According to r²SCAN, orthorhombic CaNiPd (#74) has a V/N of 17 A^3/atom.
At the LDA level, AlB3As4 (R3m) (at 10 GPa) shows a V/N of 14 A^3/atom.
According to TM, tetragonal B4P2AsSb (#115) (-4.5% uniaxial deformation along [001]) has a V/N of 13 A^3/atom.
At the HSE06 level, hexagonal BeZn2STe2 (#186) (-3% isotropic strain within the (11-20) plane) shows a V/N of 23 A^3/atom.
At the SCAN+rVV10 level, tetragonal FeNi3Al4 (#123) (-2.4% isotropic strain within the (100) plane) shows a V/N of 11 A^3/atom.
According to r2SCAN+SOC, KNaTiF6 (P312) has a V/N of 16 A^3/atom.
At the r²SCAN level, rhombohedral SrSnO3 (#167) shows a V/N of 13 A^3/atom. Experiment gives SrSnO3 (Pnma) a volume of 13.07 Å³/atom (diffraction).
At the HSE06 level, cubic Cs2AgBiBr6 (+1.5% isotropic strain within the (001) plane) shows a V/N of 38 A^3/atom.
At the PBEsol level, Mo2NiRh (Pmm2) shows a V/N of 14 A^3/atom.
At the PBEsol level, rhombohedral KNbO3 (-1% isotropic strain within the (11-20) plane) shows a V/N of 13 A^3/atom. Measurements on unstrained KNbO3 (P4mm) find a volume of 12.98 Å³/atom (diffraction).
According to r²SCAN, InAl2PAs2 (I-4m2) (-1% uniaxial strain along [110]) has a V/N of 24 A^3/atom.
At the r2SCAN+rVV10 level, monoclinic Ru2RhNi (#10) shows a V/N of 13 A^3/atom.
At the PBEsol level, Cs2PdSe2 (Immm) shows a V/N of 31 A^3/atom.
At the PET-OMAD-S (machine-learned potential) level, cubic TiAl3 shows a V/N of 15 A^3/atom.
According to BEEF-vdW, monoclinic SnZnSe2 (#8) has a V/N of 30 A^3/atom.
At the Tersoff (force field) level, BeO (P42/mnm) (+1.5% uniaxial strain along [100]) shows a V/N of 8 A^3/atom. Experiment gives unstrained BeO (P42/mnm) a volume of 6.97 Å³/atom (diffraction).